Calculated properties

DFT-HSE06 predicts that Ba2Cu3AgO4 [C2/m] (-2% uniaxial strain along [010]) has a computed smallest direct gap of 2.926 eV.
DFT (LDA) predicts that LuGa₃Al₂P₆ [P3m1] has a computed smallest direct gap of 1.310 eV.
GLLB-SC gives rock-salt AlN ((111)-plane biaxial strain: -1%) a computed smallest direct gap of 8.355 eV. Experimentally, AlN (F-43m) has a smallest direct gap of 5.93 eV (film, spectroscopic ellipsometry).
r2SCANh+SOC gives ordered CuScS₀.₅Te₁.₅ [C2] ((100) plane strained biaxially by +1.5%, remaining dimensions unchanged) a computed smallest direct gap of 1.139 eV, an energy relative to the unstrained cell of 4.038 meV/atom and a mean in-plane stress, positive in tension of 1.738 GPa.
DD-r2SCANH predicts that ZrGeO₄ [I4₁/amd] ((001)-plane biaxial strain: +0.5%) has a computed smallest direct gap of 7.400 eV.
DFT-HSE06 predicts that Ba₄N₂FCl [R-3m] has a computed smallest direct gap of 1.947 eV, a hole mass (harmonic mean over directions) of 2.451 m_e, a shear modulus (Hill average) of 21.62 GPa, a Young's modulus (Hill average) of 56.13 GPa, an elastic constant C11 of 78.55 GPa and an elastic constant C12 of 33.39 GPa.
r2SCAN50 predicts that ordered Hg₀.₄Zn₀.₆S₀.₄Se₀.₆ [R3m] (with the lattice vectors of Cd₂Zn₃S₂Se₃) has a computed smallest direct gap of 3.318 eV.
PBE0 predicts that GaSbSSe3 [P1] has a computed smallest direct gap of 3.133 eV.
LMBJ predicts that MgGaTlSe2Te2 [C2] has a computed smallest direct gap of 1.020 eV.
r2SCAN0 predicts that GaAsS4 [I-4] (at 4.5 GPa) has a computed smallest direct gap of 4.010 eV.
rSCAN gives NaLi2BiBr6 [R3] a computed smallest direct gap of 3.907 eV.
LC-ωPBE predicts that In₂AlAsSb₂ [P3m1] ((0001) plane strained biaxially by +2%, remaining dimensions unchanged) has a computed smallest direct gap of 4.447 eV, an energy relative to the unstrained cell of 11.20 meV/atom and a mean in-plane stress, positive in tension of 2.955 GPa.
DFT-PBEsol predicts that NaSbS₂ [C2/c] has a computed smallest direct gap of 0.481 eV. Experiment gives NaSbS2 (alloy, Fm-3m) a smallest direct gap of 2.0 eV (film, optical absorption).
r2SCAN+D3(BJ)-ATM gives Mg2Cd3S5 [Imm2] (-1% biaxial strain in the (100) plane) a computed smallest direct gap of 2.324 eV.
DFT-HSE06 gives Cu₃VSe₃Te [R3m] a computed smallest direct gap of 1.934 eV.
DFT-HSE06 predicts that Pb₃HgTe₄ [R3m] has a computed smallest direct gap of 1.232 eV.
DFT-HSE06 gives InGaBi2O8 [P-1] a computed smallest direct gap of 1.230 eV and a hole mass (harmonic mean over directions) of 1.491 m_e.
HSE06+D3(BJ) predicts that Zr₂SnSSe₅ [P3m1] has a computed smallest direct gap of 1.587 eV and a hole mass (harmonic mean over directions) of 0.291 m_e.
PBE0+SOC predicts that Al₂GeS [I-42d] ((110)-plane biaxial strain: -1.5%) has a computed smallest direct gap of 2.642 eV, an energy relative to the unstrained cell of 4.625 meV/atom and a mean in-plane stress, positive in tension of -2.278 GPa.
DFT-HSE06 gives Mg3Zn2HgS6 [P3m1] a computed smallest direct gap of 2.243 eV.
DFT-HSE06 predicts that Sr₃STe₂ [I4/mmm] has a computed smallest direct gap of 2.664 eV and a hole mass (harmonic mean over directions) of 0.373 m_e.
DFT-HSE06 gives Pb₇S₅SeTe [R3m] a computed smallest direct gap of 0.848 eV and a hole mass (harmonic mean over directions) of 0.153 m_e.
DFT-HSE06 predicts that ordered Cd₀.₁₂₅Hg₀.₅Zn₀.₃₇₅Te [P3m1] has a computed smallest direct gap of 0.605 eV.
B1WC gives Ba4P2O [Cmce] a computed smallest direct gap of 1.700 eV.
DFT (LDA) predicts that Zr₂SnS₅Se [P3m1] has a computed smallest direct gap of 0.968 eV.
DD-r2SCANH predicts that GeTe₂ [Fdd2] ((001)-plane biaxial strain: +3%) has a computed smallest direct gap of 1.568 eV.
HSE06+D3(BJ) predicts that BiSb₃STe₅ [Pm] has a computed smallest direct gap of 0.220 eV.
DD-r2SCANH+SOC gives GaNbO₄ [C2/m] a computed smallest direct gap of 6.517 eV.
DFT-HSE06 gives Ga4Al2P3As3 [P-4m2] (+1.5% uniaxial strain along [100]) a computed smallest direct gap of 2.008 eV.
TPSSh gives ordered Sc₀.₅In₀.₅N [P4/nmm] ((001)-plane biaxial strain: -1.5%) a computed smallest direct gap of 1.323 eV.
r2SCAN+D3(BJ) predicts that ordered AlSBr₀.₅I₀.₅ [Pmm2] has a computed smallest direct gap of 2.204 eV.
DFT-HSE06 gives LaScCu₂O₂Te₂ [P4mm] (with the lattice vectors of LuScCu₂O₂Te₂) a computed smallest direct gap of 1.953 eV.